First-principles data

formula & space group & system & functional & cell volume per atom [Å3/atom] & lab value \\
\hline
marcasite-type ruthenium diarsenide & Pnnm & - & PET-MAD-S 1.6 (machine-learned potential) & 16.9 & volume 16.61 Å³/atom (diffraction) \\
Ag5PS4Cl2 & Amm2 & -0.8% biaxial strain in the (010) plane & DFT-PBE & 22.0 & unstrained Ag5PS4Cl2 (Amm2): volume 21.53 Å³/atom (diffraction) \\